Calculated properties

Crystal & Symmetry & System & Functional & Remark & Cell volume per atom [Å3/atom] & observed \\
\hline
Au$_2$MgO$_2$Se$_2$Sr$_2$ & #139 & - & DFT (r2SCAN) & - & 18.4 & - \\
C$_3$Ge$_3$Si$_2$ & #25 & - & DFT-PBEsol & - & 13.9 & - \\
ordered Rb$_{0.6}$Na$_{0.2}$Li$_{0.2}$I & #44 & - & PET-OMat-S (machine-learned potential) & - & 41.9 & - \\
MgS$_2$TeZn$_2$ & #156 & - & DFT-PBEsol & - & 23.1 & - \\
NbNiSn & #216 & at a pressure of 1.5 GPa & HSE12s & - & 17.3 & - \\
Ca$_3$Ni$_2$O$_5$ & #71 & - & PET-OMat-S (machine-learned potential) & - & 12.3 & - \\
ZrCuPdAl & F-43m & - & DFT-PBEsol & - & 15.5 & - \\
La3ScS & Pm-3m & - & DFT-PBEsol & - & 32.9 & - \\
AuHf$_2$Mo & #123 & - & r2SCAN+SOC & - & 18.6 & - \\
AlNaS$_2$ & #166 & - & mBEEF & - & 17.7 & - \\
InPd$_2$Ti & #225 & - & PET-OMat-S (machine-learned potential) & - & 16.8 & - \\
Sc6WO12 & R-3 & - & MS1 & - & 11.6 & volume 11.64 Å³/atom (diffraction) \\
Pt$_3$W$_2$ & #139 & - & DFT (LDA) & - & 14.9 & - \\
Cl$_2$Cs$_2$F$_3$Zn & #65 & - & DFT-PBEsol & - & 22.1 & - \\
BaIrTe & P-6m2 & - & PET-OMat-S (machine-learned potential) & - & 29.4 & - \\
Ti6SnPb & Amm2 & - & BEEF-vdW & - & 18.4 & - \\
LaAgIn3 & I4mm & - & r2SCAN+rVV10 & - & 25.2 & - \\
Ag$_3$Zn & #221 & - & rev-vdW-DF2 & - & 16.8 & - \\
MgPt$_2$Ta & #123 & - & DFT (r2SCAN) & - & 15.8 & - \\
MoPt & Pmma & -1% uniaxial strain along [001] & LAK & - & 15.6 & - \\
MgCd3SeTe3 & Pmm2 & -1% uniaxial strain along [010] & DFT (r2SCAN) & - & 32.9 & - \\
Te & #148 & - & DFT (LDA) & doubtful: it relaxed to a cell whose proportions differ from the given one's by over 8% & 31.5 & Te (P3121): volume 33.99 Å³/atom (diffraction) \\
CGe$_3$Sn$_4$ & #38 & - & DFT-PBEsol & - & 25.3 & - \\
PdTe2 & P-3m1 & +1% uniaxial strain along [11-20] & DFT-PBEsol & - & 24.0 & unstrained PdTe2 (P-3m1): volume 23.90 Å³/atom (113 K, diffraction) \\